B2 TiPd (Pm-3m): theory against experiment

### Volume
| source | value | notes |
|---|---|---|
| LDA | 14.91 Å³/atom | calculated |
| SCAN | 15.53 Å³/atom | calculated |
| MEAM (force field) | 15.6 Å³/atom | calculated |
| PBE | 16.01 Å³/atom | calculated |
| HSE06 | 15.67 Å³/atom | calculated |
| SevenNet-0 (machine-learned potential) | 16.09 Å³/atom | calculated |
| PBEsol | 15.36 Å³/atom | calculated |
| EAM (force field) | 16.77 Å³/atom | calculated |
| r2SCAN-L | 15.87 Å³/atom | calculated |
| PW91 | 15.98 Å³/atom | calculated |
| optB88-vdW | 15.89 Å³/atom | calculated |
| r2SCAN | 15.75 Å³/atom | calculated |
| MACE-MPA-0 (machine-learned potential) | 16.17 Å³/atom | calculated |
| PET-OMat-S (machine-learned potential) | 15.99 Å³/atom | calculated |
| experiment | 16.08 Å³/atom | diffraction |

### Lattice constant a
| source | value | notes |
|---|---|---|
| r2SCAN | 3.158 Å | calculated |
| PBE | 3.174 Å | calculated |
| PBEsol | 3.132 Å | calculated |
| experiment | 3.18 Å | diffraction |